Simulation summary

At the r2SCAN+U level, BaCr2RuO6 [Pnma] shows a volume of 14.0 Å³ per atom.

According to r2SCAN+rVV10, AgInAsO5 [#12] has a volume of 14.1 Å³ per atom.

According to r2SCAN+U+rVV10, Co2B6O9F3(NO3) [#143] has a volume of 9.9 Å³ per atom.

At the r²SCAN level, Zn2Al2O5 [Pmc21] shows a volume of 9.7 Å³ per atom.

At the r²SCAN level, Sc2ReOs4IrB2 [#127] shows a volume of 13.5 Å³ per atom.

According to r2SCAN+rVV10, CoSi2Bi [#164] has a volume of 18.2 Å³ per atom.

At the r2SCAN+rVV10 level, SnVO3F [P21/c] shows a volume of 11.4 Å³ per atom.

At the r2SCAN+rVV10 level, Te2S5 [P3121] shows a volume of 26.9 Å³ per atom.

At the r2SCAN+rVV10 level, ScInSe3 [#164] shows a volume of 27.1 Å³ per atom.

According to r2SCAN+rVV10, Sc3InSe6 [#12] has a volume of 25.9 Å³ per atom.

According to r²SCAN, Ca2Bi2O2Se3 [#12] has a volume of 23.1 Å³ per atom.

According to r²SCAN, Sr2Ca3O5 [#11] has a volume of 15.1 Å³ per atom.

At the r2SCAN+rVV10 level, FeBSe3 [#148] shows a volume of 18.2 Å³ per atom.

According to HSE06+D3, MnRhO2(SeO3) [#14] has a volume of 11.1 Å³ per atom.

At the r²SCAN level, Y2TaO5 [#62] shows a volume of 13.6 Å³ per atom.

According to r²SCAN, Ca2PdSi [#26] (NM calculation) has a volume of 24.7 Å³ per atom.

According to r²SCAN, LaCuTe2 [P21/c] (no spin) has a volume of 28.3 Å³ per atom.

According to r2SCAN+U, CoMnFe2V2O10 [#26] has a volume of 12.9 Å³ per atom.

According to r2SCAN+rVV10, La2Mg2Te5 [#36] has a volume of 30.7 Å³ per atom.

At the r2SCAN+rVV10 level, AcBN2 [#2] shows a volume of 13.8 Å³ per atom.

According to r2SCAN+U, GaTi3O6 [#6] has a volume of 11.5 Å³ per atom.

At the r²SCAN level, EuPtTiTe5 [#11] shows a volume of 29.8 Å³ per atom.

At the r2SCAN+rVV10 level, Cu5InSe4 [P1] shows a volume of 19.4 Å³ per atom.

According to HSE06, FeNb5O14 [#2] has a volume of 13.3 Å³ per atom.

At the r²SCAN level, DyMn2Co3 [#186] shows a volume of 14.6 Å³ per atom.

According to r²SCAN, AcTaO4 [#15] has a volume of 14.8 Å³ per atom.

At the r2SCAN+rVV10 level, CoGeNS2 [Pca21] shows a volume of 16.8 Å³ per atom.

At the r²SCAN level, Ba2SnO3 [Pnma] shows a volume of 21.1 Å³ per atom.

According to r²SCAN, Mg2Sb2O7 [#227] has a volume of 11.6 Å³ per atom.

At the HSE06 level, cubic GaAs shows a volume of 22.9 Å³ per atom. In experiments on it, the volume is 22.59 Å³/atom (diffraction).

At the r²SCAN level, PdNbO4 [P2/c] shows a volume of 11.7 Å³ per atom.

According to r2SCAN+rVV10, Cu6Sn5O16 [#2] has a volume of 11.2 Å³ per atom.